DFT results

## As2Bi4S3 (P-3m1, #164), Br_S (3-fold site), 1 in 12
HSE06+D3(BJ) results
computed max. energy gap near EF: 0.788 eV
computed occupied-unoccupied gap: 0.000 eV

## GeMg2N4Si (Pmn2_1, #31), Fe_Si, 1 in 4
HSE06 hybrid DFT results
computed max. energy gap near EF: 1.699 eV
computed occupied-unoccupied gap: 1.254 eV
net spin magnetisation per cell: 4 Bohr magnetons
largest on-site spin moment: 3.307 Bohr magnetons

## Zr2Pt2GaSb (Fdd2)
r2SCAN+rVV10 results
computed max. energy gap near EF: 1.202 eV
computed occupied-unoccupied gap: 1.202 eV

## CdIn2SnO6 (R3)
MVS results
computed max. energy gap near EF: 2.037 eV
computed occupied-unoccupied gap: 2.037 eV

## GeSn4Te5 (I4, #79), Au_Ge, 1 in 4
HSE06 hybrid DFT results
remark: doubtful
computed max. energy gap near EF: 0.598 eV
computed occupied-unoccupied gap: 0.000 eV

## AlAsGaSb (P-4m2, #115), Si_As, 1 in 8
rev-vdW-DF2 results
computed max. energy gap near EF: 0.343 eV
computed occupied-unoccupied gap: 0.000 eV

## Al2As5B2Ga (R3m, #160), Pb_Ga, 1 in 4
DD-PBE0 results
computed max. energy gap near EF: 0.211 eV
computed occupied-unoccupied gap: 0.000 eV

## WMo3Se8 (Imm2), neutral Se vacancy (site 3 of 4), 24-atom cell
HSE06 hybrid DFT results
computed max. energy gap near EF: 0.623 eV
computed occupied-unoccupied gap: 0.623 eV

## AsB4P2Sb (Cm, #8), Ge_As, 1 in 4
revTPSS results
computed max. energy gap near EF: 0.455 eV
computed occupied-unoccupied gap: 0.000 eV

## palmierite-type Ba3Nb2O8, Rh_Nb, 1 in 4
SCAN+rVV10 results
remark: doubtful
computed max. energy gap near EF: 1.697 eV

## Na2MgSnSe4 (sodium magnesium tin selenide) (I-4, #82), Pb_Na (site 1 of 2), 1 in 8
HSE06 hybrid DFT results
computed max. energy gap near EF: 1.942 eV
computed occupied-unoccupied gap: 0.000 eV

## beta-mercury(II) sulfide, Ge_Hg, 1 in 16
r2SCAN+rVV10 results
computed max. energy gap near EF: 0.427 eV
computed occupied-unoccupied gap: 0.427 eV
expt.: HgS (F-43m): optical gap = 0.54 eV (film, absorption edge from transmission and reflection)